At the HSEsol level, Li2CaGeO4 [I-42m] (+4.5% (001) biaxial strain, out-of-plane dimension fixed) shows a theoretical smallest direct gap of 5.576 eV.
At the PET-OMAD-S (machine-learned potential) level, LiF (remark: without LO-TO splitting) shows a highest-frequency Γ mode without LO–TO splitting of 288 1/cm. Experimentally, LiF (Fm-3m) has a highest zone-centre phonon of 305.2 cm⁻¹.
At the GGA-PBE level, B1 ZrN shows a C44 of 119.3 GPa, a Hill-averaged Poisson ratio of 0.251, a longitudinal sound velocity vl (polycrystalline) of 7.925 km/s, a transverse sound velocity vt of the polycrystalline aggregate of 4.572 km/s and a Debye temperature derived from elastic moduli of 656.6 K. When it is measured, the C44 is 138 GPa (295 K, neutron scattering), the Poisson's ratio is 0.25 and the Debye temperature is 515 K (B1, calorimetric, computed per mole of metal atoms only, low-temperature specific heat).
According to PET-OMAD-S (machine-learned potential), Hf3NbC4 [Pm-3m] has an incompressibility of 248 GPa.
At the MACE-MPA-0 (machine-learned potential) level, TiP-type ZrAs (+3.6% (0001) biaxial strain, out-of-plane dimension fixed) shows a strain energy of 35.79 meV/atom and a mean in-plane normal stress in the tension-positive convention of 7.215 GPa.
At the GGA-PBEsol level, Li2CuSb [P63/mmc] shows a V/N of 17.6 Å³/atom.
According to GGA-PBEsol, SrCd4 [I4/mmm] has a lowest zone-centre optic mode frequency (negative when imaginary) of 51.23 1/cm.
At the EAM (force field) level, D022 TiAl3 (+0.75% equibiaxial strain in (001)) (remark: doubtful: it relaxed to a cell whose proportions differ from the given one's by over 8%) shows a lowest zone-centre optic mode frequency (negative when imaginary) of 226.2 1/cm.
According to PET-OMat-S+D3(BJ) (machine-learned potential), ScInGaN3 [P3m1] has a C44 of 89.96 GPa, a Hill-averaged Poisson ratio of 0.287, a longitudinal sound velocity vl (polycrystalline) of 6.907 km/s, a transverse sound velocity vt of the polycrystalline aggregate of 3.772 km/s and a Debye temperature derived from elastic moduli of 560.4 K.
According to GGA-PBEsol, TiNbRu2 [P4/mmm] has a density of 9.645 g/cc, a ⟨dNN⟩ of 2.652 Å, a cell length a of 3.057 Å, a c-axis lattice parameter of 6.318 Å and an average nearest-neighbor distance at the 8-coordinate Ti site of 2.626 Å.
According to GGA-PBEsol, rock-salt BaS [Fm-3m] (-0.75% biaxial strain in the (111) plane) (remark: without LO-TO splitting) has a highest-frequency Γ mode without LO–TO splitting of 151 1/cm. Experiment gives unstrained BaS (Fm-3m) a highest zone-centre phonon of 150 cm⁻¹ (infrared reflection TO mode).
At the r²SCAN level, Al2Sn [Fm-3m] (on the lattice of Mg2Sn) shows an average vF of 8.012 10⁵ m/s.
According to GGA-PBEsol, LaNi2Si2 [I4/mmm] has a DOS near EF (about ±0.2 eV) of 0.753 states/eV per atom, a G_Hill of 62.84 GPa, an E_VRH of 162.7 GPa, a C11 of 228.9 GPa, a C12 of 78.86 GPa and a C13 of 98.11 GPa.
According to HSE06@PBE, ordered Ga0.5Al0.5N [P3m1] (+3% equibiaxial strain in (0001)) has a theoretical smallest direct gap of 3.731 eV.
According to EAM (force field), TiTaW2 [P4mm] has a V/N of 16.7 Å³/atom.
According to PET-OMat-S (machine-learned potential), ordered Nb0.75Ta0.25N [P-6m2] has a lowest zone-centre optic mode frequency (negative when imaginary) of 107.3 1/cm.
According to GGA-PBE, marcasite FeS2 [Pnnm] has a theoretical smallest direct gap of 1.158 eV.
At the DFT-LDA level, 2H-SnS2 [P-3m1] (+0.5% biaxial strain in the (0001) plane) shows a V/N of 21.8 Å³/atom.
According to GGA-PBE, rock-salt LiCl [Fm-3m] has a V/N of 17.1 Å³/atom. In experiments on it, the volume is 17.00 Å³/atom (diffraction).
At the r²SCAN level, GaSb (uniaxial [111] strain of +2.25%) shows a V/N of 29.3 Å³/atom.
At the PET-OMat-S (machine-learned potential) level, MgCd2Se3 [I-4m2] shows an isotropic average of the lattice thermal conductivity tensor at 300 K of 6.176 W/mK, a lattice thermal conductivity κ⊥ (normal to c) at 300 K of 6.731 W/mK and a Tr(κL)/3 at 300 K with zero isotopic mass variance of 6.317 W/mK.
At the PET-OMat-S (machine-learned potential) level, Rb2PtC2 [P-3m1] (+3% biaxial strain in the (0001) plane) shows an isotropic average of the lattice thermal conductivity tensor at 300 K of 3.958 W/mK, a lattice thermal conductivity κ⊥ (normal to c) at 300 K of 0.696 W/mK, a lattice thermal conductivity parallel to c (300 K) of 10.48 W/mK and a Tr(κL)/3 at 300 K with zero isotopic mass variance of 3.993 W/mK.
According to GGA-PBEsol, NaInO2 [R-3m] has a cell length a of 3.239 Å, a c-axis lattice parameter of 16.39 Å, a density of 5.680 g/cc, a ⟨dNN⟩ of 2.263 Å, a minimum first-shell coordination distance d_min of O of 2.204 Å and a longest center-to-vertex distance in the O coordination polyhedron of 2.439 Å. As measured, NaInO2 (R-3m) has a = 3.235, c = 16.35 Å (CsCl2I type).
According to GGA-PBEsol, CoCuGa2 [Fm-3m] (in the CoCuAl2 lattice) has a magnetization M of 0.00 μ_B/atom.
According to r²SCAN, ZnSe [Fm-3m] has a density of 6.380 g/cc, a ⟨dNN⟩ of 2.658 Å, a cell length a of 5.317 Å and a minimum distance from Zn to any other atom of 2.658 Å. Experimentally, ZnSe (cubic, F-43m) has a density of 5.266 g/cm³ (300 K).
According to GGA-PBEsol, HfPtSi [F-43m] (+1.5% (111) biaxial strain, out-of-plane dimension fixed) has a ⟨dNN⟩ of 2.624 Å, a minimum first-shell coordination distance d_min of Si of 2.618 Å and a longest center-to-vertex distance in the Si coordination polyhedron of 2.655 Å.
At the DFT-LDA level, La2AsP [P4/mmm] shows a mixing energy relative to LaP and LaAs in the Fm-3m structure of 7.280 meV/atom.
At the GGA-PBEsol level, GaAl2N3 [P-3m1] shows a cell length a of 2.903 Å, a c-axis lattice parameter of 7.116 Å, a density of 5.296 g/cc and a ⟨dNN⟩ of 2.042 Å.
According to GW (G0W0@PBE), ordered Sc0.5In0.5N [P4/mmm] has a theoretical smallest direct gap of 1.513 eV.
According to PET-OMat-S (machine-learned potential), Ga2PAs [R-3m] has a formation energy per atom of -0.02 eV atom⁻¹.
At the PBE0 level, ε-FeSi (remark: doubtful) shows a theoretical smallest direct gap of 1.863 eV. Experiment gives it a smallest direct gap of 0.07 eV (cubic FeSi (B20), single crystal, 7 K, spectroscopic ellipsometry).
At the BLYP level, Ti2AlB [P63/mmc] (in the Ti2AlC lattice) shows a DOS near EF (about ±0.2 eV) of 0.699 states/eV per atom.